- FeAl, (110) film, about 8 Å thick: PBEsol workfunction 4.6 eV
- ordered Zr0.5Ti0.5Si, thin (100)-oriented layer, around 8 Å in thickness, indices relative to the ordered structure's axes, outermost Ti exchanged for Hf: PBE workfunction 3.6 eV
- rock-salt NbC in Fm-3m, (001) surface, 4.5 Å film: PBEsol workfunction 3.2 eV [expt.: NbC (Fm-3m): work function 4.1 eV]
- GeSb2Te4, Cd-on-Sb substitution (site 1 of 2) in a sheet, site fraction 1/8: PBE (remark: doubtful) workfunction 5.0 eV
- LaAu, thin (110)-oriented layer, ~10 Å thick: PBEsol workfunction 2.9 eV
- RuRhAl2 in P4/mmm, (110)-oriented surface, 10.5 Å thin film: LDA workfunction 5.0 eV
- LiAg2, thin (001)-oriented layer, thickness ≈ 14 Å, indexed as {0001} in the underlying hexagonal cell, Cd substituted for the outermost Ag: PBE+D3(BJ) workfunction 4.0 eV
- delafossite PdCoO2 in R-3m, (10-10)-oriented surface, 5.0 Å thin film: PBE workfunction 5.7 eV [expt.: PdCoO2 (R-3m): work function 7.8 eV (single crystal, (0001) face, scanning tunnelling microscopy)]
- Ba2SrPt3Sb3 in R32, (10-10)-oriented surface, 9.1 Å thin film: PBEsol workfunction 3.4 eV
- ordered Hf0.25Zr0.25Ti0.5N in R-3m, (11-20)-oriented surface, 6.3 Å thin film: PBEsol workfunction 3.1 eV
- LiZn in Pm-3m, (110)-oriented surface, 8.6 Å thin film: PBE+D3(BJ) workfunction 3.2 eV
- Ti2GaAl in Pmmm, (110) surface, 9.3 Å film: PBE workfunction 4.3 eV
- Nb in Im-3m, (111) surface, 17.9 Å film: RPBE workfunction 3.7 eV [expt.: work function 4.36 eV (bcc, single crystal, (111) face)]
- Fe3Al2Si3 in P-1, (010)-oriented surface, 11.8 Å thin film: PBEsol workfunction 4.8 eV
- HfTiSi in Cmcm, (001) surface, 10.7 Å film: PBE workfunction 3.5 eV
- AuAg2 in P-3m1, (10-11)-oriented surface, 4.8 Å thin film: PBE workfunction 4.9 eV